Simulation summary

[r²SCAN+rVV10] Ba₃OPd (R3̄): formation energy = -1.24 eV/atom
[r2SCAN] BaRh₄Sc₂ (P4/mmm): density = 7.33 g/cm^3, cohesion energy = 4.98 eV/atom, density of states at the Fermi level = 0.485 per eV per atom
[r2SCAN] ClLi₃O₄S (P4/nmm): calculated smallest direct gap = 7.34 eV
[a hybrid's calculation of manganese's light (HSE06 ΔSCF on r²SCAN+U's structure, scaled to measurement)] K₂O₆P₂Zn (P4̄2₁m): photon energy of Mn(II) emission = 2.13 eV
[HSE06] matlockite-type SrClF (P4/nmm): calculated bandgap = 7.34 eV
[r²SCAN+rVV10] Li₂O₆TeTi (Pnn2), (010) slab: ionization energy (IE) calculated with a semilocal XC functional = 8.01 eV, electron affinity at the semilocal level = 5.01 eV
[HSE06] BaClO₂Sb (Cmcm): calculated smallest direct gap = 3.99 eV
[r²SCAN+rVV10] As₂KRh₂ (I4/mmm): net spin moment = 0.00 μB/atom
[r2SCAN] LaNiP (P6₃/mmc): net spin moment = 0.00 μB/atom
[LDA] Si-face 3C-SiC(111) terminated with 2/3 ML CN and 1/3 ML Sb under −3% strain (remark: counted from the hydrogen-terminated face): change in surface stress (Δf) = -5.53 N/m
[HSE06] CaSiSe3 (P21/c): calculated bandgap = 3.27 eV
[RPBE] Ag₂CuIn₃Y₃ (P6̄2m), (112̄1) slab (remark: on the YAg side of (11−21), nearest to Y): RPBE activation energy for N₂ dissociation from the gas phase = 0.58 eV, RPBE activation energy for N₂* dissociation = 0.72 eV, final-state energy EFS for N₂ dissociation (adjacent fragments, RPBE) = -0.48 eV
[r2SCAN] AsB (R3m): density = 5.21 g/cm^3, E_hull (compound itself excluded from the hull) = 25 meV per atom, cohesion energy = 4.63 eV/atom; vs experiment: AsB (zincblende, F-43m): density 5.22 g/cm³ (300 K)
[r²SCAN+rVV10] LaRh (Pm3̄m): density = 8.90 g/cm^3, E_hull (compound itself excluded from the hull) = 129 meV per atom, cohesion energy = 5.67 eV/atom, density of states at the Fermi level = 0.63 per eV per atom
[r2SCAN] diopside (CaMgSi2O6) (C2/c), interstitial He: binding energy Eb of one inserted He atom = -1.24 eV, effective volume of one added helium atom = 7.8 Å^3, net cell magnetic moment change ΔM for one added He atom = 0.00 μB
[HSE06] Cs₂O₃Sn₂ (Pmn2₁): calculated smallest direct gap = 3.52 eV